Computed values

rhombohedral Ba₂Sr(PO₄)₂ (space group R3̄m, rhombohedral) was studied in r2SCAN, where its mean atomic volume equals 14.2 Å³/atom.
rhombohedral RaTiO₃ (space group R3̄, rhombohedral) was studied in r2SCANh, where its mean atomic volume equals 14.9 Å³/atom.
hexagonal CaMoN₂ (space group P6₃mc, hexagonal) was studied in r2SCAN, where its mean atomic volume equals 11.3 Å³/atom.
Within r2SCAN+D4, LiBi (space group P4/mmm) is found to have a mean atomic volume of 23.6 Å³/atom.
Within r2SCAN+U, tetragonal Co₂FeSb₃O₁₂ (space group I4₁md, tetragonal) is found to have a mean atomic volume of 10.9 Å³/atom.
Within r2SCAN+rVV10, tetragonal RbCrF3 perovskite (space group I4/mcm) is found to have a mean atomic volume of 14.9 Å³/atom.
monoclinic KPdAlBr₆ (space group P2₁/m, monoclinic) was studied in r2SCAN+rVV10, where its mean atomic volume equals 34.0 Å³/atom.
Within HSE06, cubic NaScO₂ (space group Fd3̄m, cubic) is found to have a mean atomic volume of 11.5 Å³/atom. As measured, NaScO2 (R-3m) has a volume of 11.77 Å³/atom (diffraction).
Within r2SCAN, cubic NaSrZrSbO₆ (space group F4̄3m, cubic) is found to have a mean atomic volume of 13.1 Å³/atom.
Within r2SCAN+rVV10, cubic TiFeSb (space group F4̄3m, cubic) (NM calculation) is found to have a mean atomic volume of 16.9 Å³/atom.
orthorhombic Co₅NiPt₂ (space group Amm2, orthorhombic) was studied in r2SCAN, where its mean atomic volume equals 12.0 Å³/atom.
Ti5Ge3 (space group P63/mcm) was studied in PBE, where its mean atomic volume equals 16.2 Å³/atom. In experiments on it, the volume is 16.06 Å³/atom (diffraction).
hexagonal Ta₂Nb₃B₄N₃ (space group P6̄m2, hexagonal) was studied in r2SCAN, where its mean atomic volume equals 10.0 Å³/atom.
orthorhombic Ni₂CuGaGe (space group Pnma, orthorhombic) (NM calculation) was studied in r2SCAN, where its mean atomic volume equals 12.8 Å³/atom.
K2Si2O5 (space group I213) was studied in r2SCAN, where its mean atomic volume equals 16.2 Å³/atom. In experiments on K2Si2O5 (Cc), the volume is 15.15 Å³/atom (150 K, diffraction).
monoclinic AgFe₂VO₆ (space group C2, monoclinic) was studied in PBE, where its mean atomic volume equals 17.2 Å³/atom.
Within r2SCAN+rVV10, orthorhombic Fr₂PdBr₄ (space group Cmce, orthorhombic) is found to have a mean atomic volume of 37.1 Å³/atom.
Within r2SCAN+rVV10, monoclinic CoO₂H (space group C2/m, monoclinic) (NM calculation) is found to have a mean atomic volume of 7.5 Å³/atom. Experimentally, CoO2H (P63/mmc) has a volume of 7.77 Å³/atom (diffraction).
BaPo (space group Fm-3m) was studied in r2SCAN+rVV10, where its mean atomic volume equals 45.6 Å³/atom.
Within r2SCAN+U, orthorhombic CaCrO₃ (space group Pnma, orthorhombic) is found to have a mean atomic volume of 10.5 Å³/atom.
CsNiCl3 (space group P63/mmc) was studied in HSE06, where its mean atomic volume equals 27.9 Å³/atom. Measurements on it find a volume of 25.93 Å³/atom (100 K, diffraction).
Within r2SCAN, rhombohedral Ca₂Co₁₁Ni₆ (space group R3̄m, rhombohedral) is found to have a mean atomic volume of 12.6 Å³/atom.
Within r2SCAN, cubic Rb₂TlReO₆ (space group Fm3̄m, cubic) is found to have a mean atomic volume of 14.3 Å³/atom.
Within r2SCAN+rVV10, P2BrCl7 (space group Cm) is found to have a mean atomic volume of 29.4 Å³/atom.